Simulation summary

Formula, Space group, Case, Functional, Atomic volume [Å^3/atom], observed
LaAlS3, #167, -3% [1-100] uniaxial strain, PET-MAD-S 1.6 (machine-learned potential), 20.4, -
Cs2Rb2HgSb2, #166, ε_biax = -2% in the (0001) plane, DFT (PBEsol), 49.1, -
Ag3Ru4, R-3m, -, vdW-DF2, 17.1, -
zircon-type ScPO4, #141, -, DFT (r2SCAN), 10.5, volume 10.50 Å³/atom (diffraction)
keatite (SiO2), P43212, -0.75% uniaxial strain along [001], DFT (PBEsol), 14.3, "unstrained SiO2 (P43212): volume 13.22 Å³/atom (293 K, diffraction)"
Sr2GeO2Te2, #12, -, DFT (PBEsol), 22.6, -
HfVAg, #129, -, DFT (PBEsol), 16.8, -
BaBiSe2F, #129, -, hybrid DFT (HSE06), 27.2, -